Computed values

compound	symmetry	system	method	remark	result	expt.
In6GaNAs6	#1	neutral vacancy on the As sublattice (site 4 of 6), 42-atom cell, from the pure elements	DFT-r2SCAN	doubtful: it includes the strain energy of another functional's geometry	energy of formation 2.38 eV	-
potassium silver oxide KAgO2	#47	neutral vacancy on the K sublattice, 32-atom cell, from the pure elements	r2SCAN+D3(BJ)-ATM	-	energy of formation 4.13 eV	-
Li2HgBr4	I-42m	-	DFT-HSE06	-	theoretical max. energy gap near EF 3.658 eV; theoretical HOMO-LUMO energy gap ΔEHL 3.658 eV	-
thallium copper indium chloride TlCu2InCl6	#148	Ge replacing In, 1 in 4	DFT-r2SCAN	-	theoretical max. energy gap near EF 1.532 eV; theoretical HOMO-LUMO energy gap ΔEHL 0.000 eV	-
tungsten vanadium oxide WVO4	#31	(010) face, 9.4 Å film	HSE12s	doubtful: the k-mesh, or the interpolation on it, may be too coarse	net magnetization 0.29 μB/atom	-
lead mercury sulfide Pb2HgS3	#12	(010) face, 14.8 Å film	LAK	doubtful: it includes the strain energy of another functional's geometry	surface energy γ 0.21 J m⁻²	-
TaNb6Mo2 intermetallic	#12	(100) face, 9.7 Å film	WC	doubtful: it includes the strain energy of another functional's geometry	surface energy γ 3.16 J m⁻²	-
TaNb6Co6	R-3m	(10-11) surface, 4.2 Å film	DFT-r2SCAN	doubtful	vacuum work function 4.03 eV	-
KClF2	R-3m	-	PET-MAD-S 1.6+D3(BJ) (machine-learned potential)	-	minimum optical phonon frequency ω_min at the Γ point (imaginary modes negative) 86.25 cm⁻¹	-
Ga3TeSeS	-	Cd replacing Ga (next to 1 Ga and 3 Se) in a sheet, 1 in 18	DFT-PBEsol	doubtful: the k-mesh, or the interpolation on it, may be too coarse	vacuum work function 5.21 eV	-
Ag4CuZn5 intermetallic	#123	(101) face, 11.5 Å film	r2SCAN+SOC	-	vacuum work function 4.29 eV	-
barium scandium silicide BaScSi	#129	(100) face, 7.2 Å film	DFT-PBEsol	-	mean density of states in a window of roughly ±0.2 eV centred on EF 1.315 states/eV per atom	-
scandium indium chromium oxide ScIn3Cr2O12	#38	-	GW (G0W0@r2SCAN)	-	theoretical Eg 3.69 eV	-
Au3Ag intermetallic	#139	(100) face, 8.1 Å film	DFT-PBEsol	-	surface energy γ 1.20 J m⁻²	-
GaAl2P2Sb	#119	Hg replacing Ga, 1 in 5	r2SCAN+D3(BJ)	-	substitution energy E_sub 1.57 eV	-
Fe4Ni5 intermetallic	#71	(010) face, 8.8 Å film	DFT-PBEsol	doubtful: a label or description may not fit the structure that was computed	vacuum work function 4.32 eV	-
nickel gold telluride Ni3Au3Te8	#166	-	BLYP	-	mean density of states in a window of roughly ±0.4 eV centred on EF 0.644 states/eV per atom	-
SrB4O7	#31	Zn replacing B (site 2 of 2), 1 in 16	DFT-PBEsol	doubtful: the cell isn't fully relaxed	theoretical max. energy gap near EF 6.286 eV; theoretical HOMO-LUMO energy gap ΔEHL 0.042 eV	undoped SrB4O7 (orthorhombic Pmn21): optical gap = 10.33 eV (optical absorption edge)
KSrBi intermetallic	#129	-	DFT-HSE06	-	theoretical Eg 1.17 eV	-
Ba2TlPCl2	#187	(11-20) face, 8.9 Å film	DFT-r2SCAN	-	ionization energy 2.85 eV	-
CaLa2Zn intermetallic	#123	neutral vacancy on the Ca sublattice, 32-atom cell, from the pure elements	AM05	doubtful: it includes the strain energy of another functional's geometry	energy of formation 1.84 eV	-
Mg2Ga intermetallic	#155	-	MACE-MPA-0 (machine-learned potential)	-	heat of formation -0.07 eV atom⁻¹	Mg2Ga (P-62c): formation enthalpy = -35.1 kJ/mol (referred to solid Mg and solid Ga)
SbBO3	#2	2D sheet, 1 layer	HSE06+D3(BJ)	-	theoretical Eg 4.61 eV	-
ZrCl2Br2	P2/c	-	HSE06+D3(BJ)	-	heat of formation -1.88 eV atom⁻¹	-